Compound; Symmetry; System; Method; Remark; Result; measured
GaB3N4; P-43m; -; B3LYP; -; K_0 311 GPa; -
LiSi2As3; Imm2; keeping the LiSi2P3 lattice; SevenNet-l3i5 (machine-learned potential); -; frequency of the lowest Γ-point optical mode (negative values denote imaginary frequencies) 26.09 cm-1; -
AlSn3Cu2; Fmm2; -3.6% uniaxial strain along [010]; BEEF-vdW; -; computed band-gap energy 0.0 eV; -
AlSb; -; biaxial ε_∥ = -1.5%, (110) plane; AM05; -; cell volume per atom 29 A^3/atom; unstrained AlSb (F-43m): volume 28.86 Å³/atom (diffraction)
VNb2TiN4; Pmm2; -; PET-OMAD-S (machine-learned potential); -; K_0 290 GPa; -
Hf2ZrS4Te2; P3m1; -; HSE06+D3(BJ); -; K_0 41 GPa; -
Mg2SrAsSb; P3m1; -; HSE; doubtful: it includes the strain energy of another functional's geometry; formation energy per atom -1.0 eV atom⁻¹; -
Lu4Te5S; Pm; -; r²SCAN; doubtful; electron effective mass m* 0.53 m₀; -
SnC5Si2; I-4; -; HSE; doubtful: it includes the strain energy of another functional's geometry; formation energy per atom 0.5 eV atom⁻¹; -
Mg2TiSnO6; R3; -; PBEsol+DMFT; -; "largest screened d-shell local moment in the paramagnetic phase 0.049 Bohr magnetons; largest instantaneous d-shell magnetic moment 1.155 Bohr magnetons"; -
ZnCd2S3; P3m1; -; r²SCAN; -; frequency of the lowest Γ-point optical mode (negative values denote imaginary frequencies) 37.36 cm-1; -
AlLuO3; R-3c; -; r2SCANh; -; computed E_g (direct) 6.928 eV; -
IrNaS2; P-3m1; -; r2SCAN+D3(BJ)-ATM; -; hole eff. mass (directional harmonic avg.) 0.902 m₀; -
SnGdN; P4/nmm; at a pressure of 0.5 GPa; HSE; -; computed band-gap energy 0.0 eV; -
CdHfO3; R-3; -; HSE; -; computed E_g (direct) 4.531 eV; -
alpha-N; Pa-3; at 2 GPa; HSE06+D3; doubtful: two programs disagree under rVV10; cell volume per atom 17 A^3/atom; -
Y2SH4; R-3m; -; r2SCAN+D3(BJ); without LO-TO splitting; highest-frequency Γ mode without LO–TO splitting 1283 cm-1; -
Ga2SSe2; I41md; -; PET-OMat-S (machine-learned potential); -; "frequency of the lowest Γ-point optical mode (negative values denote imaginary frequencies) 59.69 cm-1; direction-averaged lattice contribution to the thermal conductivity at 300 K 2.208 W/(m·K); κ_L (⊥ c, 300 K) 2.441 W/(m·K); c-axis lattice thermal conductivity at 300 K 1.741 W/(m·K); average lattice thermal conductivity of the isotopically pure crystal at 300 K 2.225 W/(m·K)"; -
ScAgGa; P-6m2; -; HSE; -; "second-order elastic constant C13 51.75 GPa; second-order elastic constant C33 119.5 GPa; second-order elastic constant C44 45.21 GPa; Poisson's ratio (Voigt–Reuss–Hill average) 0.259; v_L (polycrystal) 4.885 km/s; v_t (polycrystal) 2.785 km/s"; -
Ga2Al2SrBaO8; P-3; biaxial ε_∥ = -0.5%, (0001) plane; PET-MAD-S 1.6 (machine-learned potential); -; "ΔE vs. the undeformed cell 0.517 meV per atom; avg. in-plane stress (+ = tension) -1.183 GPa"; -
PbRh4Mg4Si3; I4mm; -; r²SCAN; -; computed band-gap energy 0.0 eV; -
AlCu2AgS4; I-42m; -; r²SCAN; -; near-Fermi-level density of states (DOS, window half-width ≈ 0.2 eV) 0.759 states/eV per atom; -
Si3C; R-3m; -; LDA; -; cell volume per atom 14 A^3/atom; -
YZn6Sb; P4/mmm; -; MACE-MPA-0 (machine-learned potential); -; "second-order elastic constant C11 89.29 GPa; second-order elastic constant C12 53.07 GPa; second-order elastic constant C13 54.32 GPa; second-order elastic constant C33 87.26 GPa; second-order elastic constant C44 9.20 GPa"; -